## Cu1 Mo1 O4 in P2/c
DFT-PBEsol results
reflectance at 589 nm: 32.05 %
refractive index at 589 nm: 3.346
extinction coefficient at 589 nm: 0.899
refractive index at 193 nm: 1.809
extinction coefficient at 193 nm: 1.125

## MgSb2O6 in P-31m
DFT (r2SCAN) results
remark: doubtful
hole mass (harmonic mean over directions): 3.069 m_e

## C₁₀H₁₈ in P2₁/c, at p = 0.5 GPa
HSE06+D3 results
volume: 7.1 Å³/atom
measured: C10H18 (P21/c) at ambient pressure: volume = 7.68 Å³/atom (100 K, diffraction)

## CoNi2O4 in Fd-3m, on the lattice of CoFe2O4
DFT-PBEsol results
remark: doubtful
density of states within about 0.4 eV of the Fermi level: 0.396 states/eV per atom
spin polarisation near the Fermi level: -80.47 %
largest spin moment on one atom: 2.284 μB

## Au5 Mn1 in Pmmn, (100) in-plane biaxial strain of -1.2%
DFT-PBEsol results
density of states within about 0.4 eV of the Fermi level: 0.386 states/eV per atom
spin polarisation near the Fermi level: -29.98 %
largest spin moment on one atom: 3.952 μB
energy relative to the unstrained cell: 1.338 meV/atom
mean in-plane stress, positive in tension: -0.789 GPa

## As1 Cr1 Zr1 in Pnma
hybrid DFT (HSE06) results
volume: 17.0 Å³/atom

## Al3 Co3 Mo1 Nb1 in Pmm2
DFT (r2SCAN) results
energy of formation: -0.17 eV/atom

## Ag1 I1 Ni2 O6 in R3, under biaxial strain of +2% in the (0001) plane, other dimensions fixed
HISS results
remark: not the ground state
net moment: 0.40 μB/atom

## Ga1 Rh1 Zn2 in P2₁/m
DFT (r2SCAN) results
energy of formation: -0.37 eV/atom

## Cs2N3Cl in P4/mbm
hybrid DFT (HSE06) results
remark: doubtful
mean electron mass: 0.69 m_e

## Ag1 Al4 Au3 O8 in R3̄m
AM05 results
mean electron mass: 0.64 m_e

## CdMnGe in P4/nmm, on the lattice of CdMnSi
HSEsol results
density of states within about 0.4 eV of the Fermi level: 0.259 states/eV per atom